Computed values

Task: estimate the HSE result for beta-RbCuC2(110) surface (12.6 Å film).
Answer: calculated lowest direct band-gap energy E_dir 3.107 eV

Q: What does PBEsol+DMFT give for HfNbS2Te2 (space group Cm)?
A: The calculated E_gap is 0.0 eV.

Q: What does GGA-PBEsol give for the (100) surface plane of ZrMnPt2 intermetallic (space group I-4m2) (5.9 Å film)?
A: The average distance from each atom to its closest neighbor is 2.672 Å, the separation of the film's two opposite outermost atomic planes is 3.898 Å and the smallest interatomic separation is 2.607 Å.

Q: What does HSE give for As substituting for O (site 1 of 4) in SrAl4O7 (space group C2/c) (1 in 28)?
A: The substitutional energy is 7.6 eV.

Task: estimate the PET-OMat-S (machine-learned potential) result for the point defect Sn_{i}^0 in zirconium titanium tin sulfide ZrTiSnS6 (space group P3m1) (36-atom cell, from the pure elements) (remark: doubtful: it includes the strain energy of another functional's geometry).
Answer: formation energy E_f 0.8 eV

Task: estimate the HSE result for the point defect Ba_{Rb} in Rb2CdFCl3 (space group Immm) (1 in 10) (remark: doubtful: it includes the strain energy of another functional's geometry).
Answer: substitutional energy -0.6 eV

Q: What does r²SCAN give for HfNbCSn (space group P63mc)?
A: The ΔEf is -0.7 eV/atom.

Q: What does DFT-LDA give for Ga2TeS4 (space group C2/m)?
A: The cell volume per atom is 22 A^3/atom.

Q: What does GAM give for Cu2GeS2Se(010) surface (space group Imm2) (5.6 Å film)?
A: The calculated lowest direct band-gap energy E_dir is 0.543 eV.

Q: What does r²SCAN give for the point defect Va_{Ru}^0 in a sheet of RuTlOCl4 (28-atom cell)?
A: The electron work function is 7.0 eV.

Q: What does r²SCAN+rVV10 give for the point defect Va_{C}^0 (site 3 of 5) in vanadium tungsten tantalum carbide V2WTa2C5 (space group R3m) (40-atom cell) (remark: doubtful: the cells may differ in a second way, such as a distortion that only some of them made, so their differences needn't come from the stated change)?
A: The N(E) within ~0.4 eV of EF is 0.439 states/eV per atom.

Q: What does r²SCAN give for K2NiF4-type Sr2VO4(100) surface (7.6 Å film)?
A: The N(E) within ~0.2 eV of EF is 0.153 states/eV per atom, the spin polarization near EF is 100 % and the maximum atom-resolved spin moment is 1.157 μB.

Q: What does GAM give for Ca4BiTe2Br(100) surface (space group I4/mmm) (15.7 Å film)?
A: The electron affinity χ is 2.8 eV.

Q: What does PET-OMat-S (machine-learned potential) give for a neutral Si interstitial in NaY3SiS7 (space group P63) (24-atom cell, from the pure elements)?
A: The formation energy E_f is 3.4 eV.

Q: What does GGA-PBEsol give for the point defect Sb_{Si} in A15 Mo3Si (space group Pm-3n) (1 in 8)?
A: The N(E) within ~0.4 eV of EF is 0.496 states/eV per atom.

Q: What does r²SCAN+D3(BJ) give for the point defect Ge_{Sb} (site 3 of 4) in Bi2Sb4Se4Te5 (space group P1) (1 in 8)?
A: The unit-cell parameter a is 4.165 Å, the lattice parameter b is 10.34 Å, the lattice parameter c is 11.10 Å, the average distance from the impurity site to the 6 nearest atoms is 2.972 Å and the per-atom volume change ΔV/V0 is -1.825 %.

Task: estimate the PET-OMat-S (machine-learned potential) result for the point defect Ir_{Co} (site 3 of 3) in Fe6Co5Pd intermetallic (space group P-3m1) (1 in 15).
Answer: substitutional energy 0.1 eV

Q: What does vdW-DF2 give for the (001) surface plane of bismuth oxide BiO2 (space group C2/c) (14.6 Å film) (remark: doubtful: it includes the strain energy of another functional's geometry)?
A: The surface energy γ is 1.0 J/m².

Q: What does GW (G₀W₀@r²SCAN) give for Ruddlesden-Popper Sr2TiO4 (space group I4/mmm)?
A: The calculated widest band gap in the vicinity of the Fermi level is 3.966 eV and the calculated ε(lowest unoccupied) − ε(highest occupied) is 3.966 eV.
As measured, it has an optical gap of 3.46 eV (from a Tauc plot for an indirect gap, at an unstated temperature, by diffuse reflectance, on a powder).

Q: What does r²SCAN+SOC give for a neutral Sc-on-Pt antisite (14-fold site) in Mg2Sc2Pt3 (space group R-3m) (49-atom cell)?
A: The N(E) within ~0.4 eV of EF is 0.457 states/eV per atom.

Task: estimate the r²SCAN result for K4Zn2PbSn intermetallic (space group Amm2).
Answer: effective mass of electrons 0.57 m_0

Task: estimate the GGA-PBEsol result for the (11-20) surface of CoWP2 (space group P63/mmc) (8.2 Å film).
Answer: surface energy γ 2.6 J/m²

Q: What does GGA-PBEsol give for the (100) surface of Ga2AsSb (space group Pmn21) (6.2 Å film)?
A: The surface energy γ is 0.6 J/m².

Task: estimate the GGA-PBEsol result for YZr2Ni9 intermetallic (space group R-3m).
Answer: ΔEf -0.4 eV/atom